- Al₅P₂AsSb₂ (space group Cc): PBEsol (remark: doubtful: it relaxed to a cell whose proportions differ from the given one's by over 8%) formation energy -0.32 eV/atom
- PdCaPO₆ (space group P312): PBEsol (remark: doubtful: the average over energy may be far from the value at the Fermi level itself, and can even change the other way) density of states within about 0.2 eV of the Fermi level 0.683 states/eV per atom
- CdPd₇ (space group Fm3̄m): LDA density of states within about 0.2 eV of the Fermi level 1.490 states/eV per atom
- C₂H₆Zn (space group P2₁/c): HSE06+D3 lattice constant b 6.827 Å, density 1.768 g/cm³, mean distance to the nearest neighbour 1.187 Å, β of the conventional cell 119.4 °, shortest distance from C to its first shell of neighbours 1.093 Å, longest distance from C to its first shell of neighbours 1.094 Å; vs expt.: b = 7.497 Å (single crystal, 150 K, single-crystal X-ray diffraction, on the paper's own axes)
- NbSrNO₂ (space group P4/mmm): MS2 (remark: doubtful: the gap is so narrow that the bands may be crossed or inverted) calculated smallest direct gap 0.080 eV; vs expt.: NbSrNO2 (perovskite, I4/mcm): band gap = 1.8 eV (powder, UV-vis diffuse reflectance spectroscopy)
- ordered Ge₀.₄Si₀.₆ (space group Imma), ε_biax = +1% in the (010) plane: r²SCAN volume 21.4 Å³/atom
- YCa₂S₃ (space group P3̄m1): r²SCAN elastic constant C33 124.6 GPa, elastic constant C44 60.96 GPa, Poisson's ratio (Hill average) 0.221, longitudinal speed of sound in a polycrystal 6.482 km/s, transverse speed of sound in a polycrystal 3.879 km/s, elastic Debye temperature 454.5 K
- CdAg₆Ge (space group P4/mmm): r²SCAN formation energy 0.05 eV/atom
- tellurium monoiodide (TeI) (space group P1̄): r²SCAN+D3(BJ) volume 39.2 Å³/atom; vs expt.: TeI (C2/m): volume = 37.97 Å³/atom (diffraction)
- hexagonal strontium nickelate (space group P6₃/mmc), ε_biax = +1.6% in the (112̄0) plane: r²SCAN (remark: doubtful) hole mass (harmonic mean over directions) 3.796 m_e
- chalcopyrite copper aluminum disulfide (space group I4̄2d): r²SCAN median energy of the optical transitions 6.851 eV
- D0a Ni₃Ta, -1.5% equibiaxial strain in (001), other strain components zero: WC density of states within about 0.2 eV of the Fermi level 0.597 states/eV per atom
- LiVOsSn (space group F-43m): optB88-vdW lowest optical phonon at the zone centre (negative if imaginary) 166.5 cm⁻¹
- Mo₂Nb₂CN₂ (space group Imm2): r²SCAN+rVV10 (remark: doubtful: it includes the strain energy of another functional's geometry) formation energy -0.65 eV/atom
- MnO2 (space group Pnnm), +1% biaxial strain in the (001) plane: LDA density of states within about 0.2 eV of the Fermi level 0.264 states/eV per atom, largest spin moment on one atom 2.576 μB; vs expt.: unstrained MnO2 (rutile, P42/mnm): ordered moment = 2.34 μB (for Mn, neutron scattering)
- rhombohedral tungsten disulfide, +1% uniaxial deformation along [11̄00]: HSE06+D3 volume 18.1 Å³/atom; vs expt.: unstrained WS2 (R3m): volume = 17.74 Å³/atom (diffraction)